ordered Rb0.5K0.5LaS2 in Pnma, No. 62, (010) surface
functional: r2SCAN+rVV10
E_surf: 0.56 J/m^2

Co3IrB4 in Pm
functional: r2SCAN
remark: the magnetic order is undecided
magnetic moment per atom: 0.00 μB/atom

Sc5Zr3 in Amm2, No. 38, (100) surface
functional: r2SCAN
remark: on the ScZr side of (100), next to Sc and Zr
dissociative adsorption barrier of gas-phase CH4 (r2SCAN): 0.50 eV
r2SCAN saddle-point energy for CH4 dissociation: 0.50 eV
r²SCAN co-adsorption energy of adjacent CH4 fragments: -1.37 eV

Na8Al6HSi6O26Br in P1, No. 1, (110) surface
functional: r2SCAN
E_surf: 1.18 J/m^2

MgBeSc2O5 in Pbam, No. 55
functional: r2SCAN
magnetic moment per atom: 0.00 μB/atom

BaAg2SiS4 in I-42m, elements: metals
functional: r2SCAN
minimum site-exchange energy of two unlike atoms: 1.46 eV

SmOs2Si2 in I4/mmm, No. 139
functional: r2SCAN
ρ: 11.43 g/cm3
energy above the convex hull of competing phases: -111 meV per atom
D(EF): 0.49 per eV per atom

HfMnP in P-62m, No. 189
functional: r2SCAN
heat of formation: -1.00 eV atom⁻¹

LiCu3ZnSi2S7 in Cc, No. 9
functional: HSE06
heat of formation: -0.76 eV atom⁻¹

Ti8C2N in C2/m, No. 12
functional: r2SCAN
heat of formation: -0.72 eV atom⁻¹

Ba2Zn(BO3)2 in C2/m, No. 12
functional: r2SCAN
volume per atom: 13.0 Å^3/atom
expt.: Ba2Zn(BO3)2 (Pca21): volume 15.12 Å³/atom (diffraction)

Cu2BeGeS4 in Pmn2_1, No. 31
functional: HSE06
heat of formation: -0.62 eV atom⁻¹